Calculated properties

AuCoF6 (P-1), sheet, 2 layers
functional: r2SCAN
magnetic moment per atom: 0.50 μB/atom

UPd5Al2 (Fmmm, No. 69), point defect N_i[0], 32-atom cell, μ_i = μ_i(pure element)
functional: SevenNet-0 (machine-learned potential)
formation enthalpy: -0.32 eV

Pt5Cu6Zn (Immm, No. 71), (001) face, 11.4 Å thick film
functional: r2SCAN
average nearest-neighbour interatomic distance: 2.591 angstrom
geometric slab thickness excluding atomic radii: 9.528 angstrom
minimum nearest-neighbour distance: 2.551 angstrom

Zn2GaNO2 (Cmc21), (100) surface, 4.8 Å film
functional: r2SCAN+D4
calculated band gap E_g: 2.05 eV

ScAu2Zn (Fm-3m, No. 225), point defect Ta_Sc, 1/8 substitution
functional: PBEsol
near-Fermi-level density of states (DOS, window half-width ≈ 0.4 eV): 0.461 states/eV per atom

Mg3V2O8 (Cmce, No. 64), point defect Pt_V, 1/4 substitution
functional: r2SCAN
substitutional energy: 10.89 eV

4H-AgI
functional: rVV10
cell volume per atom: 32.7 A^3/atom
experiment: AgI (P6mm): volume 34.45 Å³/atom (diffraction)

ScInSe2 (R-3m, No. 166), (11-20) face, 3.9 Å thick film
functional: HSE06
calculated band gap E_g: 2.63 eV